PbB2O3F2 (space group P31m) by rev-vdW-DF2 => density 6.20 g/cm³, energy above competing phases -16 meV/atom
Hf-Ti-Nb-Mo compound HfTi2Nb6Mo (space group R-3m), (11-20)-oriented surface by r2SCAN => work function 4.47 eV
MgNb4Se8 (magnesium niobium selenide) (space group F-43m), temperature: 300 by derived from AMSET without the carriers' screening of phonons (r²SCAN's bands fitted to HSE06's, with spin-orbit coupling), and from the phonons' Boltzmann equation (r²SCAN) => peak figure of merit with holes at 600 K for the lattice scaled from 300 K 0.13
BaAgCuSiTe4 (space group Cc) by r2SCAN => bulk modulus 34 GPa
Ba3FeMo2O9 (barium iron molybdenum oxide) (space group P4mm) by r2SCAN => net moment 0.00 μB/atom
BeAl2Se4 (beryllium aluminum selenide) (space group Fd-3m), (1 1 1)-oriented surface by PBEsol => ionization energy 5.25 eV
alpha-strontium metatantalate by G0W0 from r²SCAN => complexity factor of the electrons by G0W0 1.5, electron mass by G0W0, in the lightest direction 0.60 mₑ, electron mass by G0W0, in the heaviest direction 4.31 mₑ, assured complexity factor of the electrons by G0W0 1.5, assured density-of-states mass of the electrons by G0W0 1.41 mₑ
Ba4PbBi2HfO12 (space group R-3) by r2SCAN => net moment 0.00 μB/atom
La2Pt2O7 (lanthanum platinum oxide) (space group Fd-3m), temperature: 300 by r2SCAN => lattice thermal conductivity in its best direction at 300 K by the Boltzmann equation in r2SCAN 13.04 W/(m K), mean lattice thermal conductivity with one isotope of each element at 300 K by the Boltzmann equation in r2SCAN 13.09 W/(m K), share of the heat-carrying phonons' scattering that is by four-phonon collisions at 300 K by the Boltzmann equation in r2SCAN 5.3 %, free path beyond which half of the heat is carried at 300 K by the Boltzmann equation in r2SCAN 151.8 nm, lattice thermal conductivity along a at 300 K by the Boltzmann equation in r2SCAN 13.04 W/(m K), lattice thermal conductivity along b at 300 K by the Boltzmann equation in r2SCAN 13.04 W/(m K)
Ni6Si2B(20-21) slab (space group P-62m), spin polarisation off by PBEsol => surface energy 2.34 J/m2
LiMg3Pd3GeSb2 (space group Imm2) by r²SCAN+rVV10 => width of the clear window above the lowest plasmon 0.00 eV, width of the hyperbolic range of photon energy 0.00 eV, chroma C* 39, lightness L* 50, redness a* 32, yellowness b* -22
NiSc6N4 (nickel scandium nitride) (space group I4/mmm) by r2SCAN => density 4.40 g/cm³, energy above competing phases 18 meV/atom, cohesive energy 6.03 eV/atom, states at Fermi level 0.25 per eV per atom
MgAl2Se4 (magnesium aluminum selenide) (space group R-3m) by r²SCAN+rVV10 => net moment 0.00 μB/atom
CdNiO3 (cadmium nickel oxide) (space group R-3), (10-14)-oriented surface, spin polarisation off by r²SCAN+U (remark: may be polar) => surface energy 1.37 J/m2
Fe-Ir compound FeIr (space group P4/mmm) by r2SCAN => density 15.45 g/cm³, energy above competing phases 11 meV/atom, states at Fermi level 0.50 per eV per atom
Cs3CuO3 (cesium copper oxide) (space group P-1) by r²SCAN+U => density 5.32 g/cm³
CdTiN2 (cadmium titanium nitride) (space group Pna21) by r2SCAN => shear modulus 47 GPa, Young's modulus 128 GPa
SrZn2Sb2 (strontium zinc antimonide) (space group I4/mmm), (1 0 3)-oriented surface by r²SCAN+rVV10 => surface energy 0.44 J/m2
Li4(O2)F2 (space group P63/mmc) by HSE06 => calculated least direct gap 5.18 eV
Mg3Hg (space group Pm-3m) by r2SCAN => net moment 0.00 μB/atom
NbV2O3 (niobium vanadium oxide) (space group P4/mmm) by r2SCAN => energy of formation -2.18 eV/atom
lithium borocarbide (space group P63/mmc), temperature: 300 by r2SCAN => lattice thermal conductivity in its best direction at 300 K by the Boltzmann equation in r2SCAN 128.89 W/(m K), mean lattice thermal conductivity with one isotope of each element at 300 K by the Boltzmann equation in r2SCAN 107.86 W/(m K), share of the heat-carrying phonons' scattering that is by four-phonon collisions at 300 K by the Boltzmann equation in r2SCAN 11.3 %, free path beyond which half of the heat is carried at 300 K by the Boltzmann equation in r2SCAN 41.2 nm, lattice thermal conductivity along a at 300 K by the Boltzmann equation in r2SCAN 128.89 W/(m K), lattice thermal conductivity along b at 300 K by the Boltzmann equation in r2SCAN 128.89 W/(m K)
skutterudite Ge3Ir2Se3 by r²SCAN's bands fitted to HSE06's (with spin-orbit coupling) => band gap of the bands used, in HSE06 with spin-orbit coupling 1.42 eV
Ba3BN3 (space group Pmma) by r2SCAN => density 5.23 g/cm³, cohesive energy 4.82 eV/atom
ScTiO2(BO3) (space group Cc) by HSE06 => volume 10.1 Å³/atom
HgNiO2 (mercury nickel oxide) (space group R-3m), temperature: 300, grain: 50 by Boltzmann equation in PET-OMat, on a structure that the potential relaxed and DFT didn't => mean lattice thermal conductivity at 300 K by the Boltzmann equation in a learned potential 18.87 W/(m K), lattice thermal conductivity in its best direction at 300 K by the Boltzmann equation in a learned potential 28.51 W/(m K), lattice thermal conductivity in its worst direction at 300 K by the Boltzmann equation in a learned potential 14.04 W/(m K), ratio of the best direction's lattice thermal conductivity to the worst's at 300 K by the Boltzmann equation in a learned potential 2.03, mean lattice thermal conductivity with one isotope of each element at 300 K by the Boltzmann equation in a learned potential 19.31 W/(m K), mean width of the phonons, as a share of their frequency, at 300 K by the Boltzmann equation in a learned potential 1.62 %
Cs2ZnSnTe4 (cesium zinc tin telluride) (space group I-42m) by r²SCAN+rVV10 => net moment 0.00 μB/atom
SiO2 (space group I-42d) by r2SCAN => highest vibration at Γ, without the longitudinal shift 1211 cm⁻¹, share of the strongest infrared line between 770 and 1250 cm⁻¹ in the strength of all 28 %, strength of the strongest infrared line between 770 and 1250 cm⁻¹ 747 km/mol per formula unit, strength per volume of all the infrared lines between 770 and 1250 cm⁻¹ 60.68 km/mol per Å³, strongest infrared line between 770 and 1250 cm⁻¹ 1071 cm⁻¹; vs lab value: SiO2 (P42/mnm): highest zone-centre phonon = 966.2 cm⁻¹ (Raman)
In9O8 (indium oxide) (space group Fm-3m), (3 1 1)-oriented surface by r2SCAN => work function 4.33 eV
TiW18O38 (titanium tungsten oxide) (space group C2/m) by r2SCAN => shear modulus 141 GPa, Young's modulus 363 GPa
YZrTiN3 (yttrium zirconium titanium nitride) (space group P3m1) by PBEsol => bulk modulus 237 GPa
Mg2Mn(CN2)3 (space group P-3m1), temperature: 300 by Boltzmann equation in the hybrid HSE06 => mean width of the phonons, as a share of their frequency, at 300 K by the Boltzmann equation in HSE06 1.60 %, share of the lattice thermal conductivity that is tunnelling between modes at 300 K by the Boltzmann equation in HSE06 5.00 %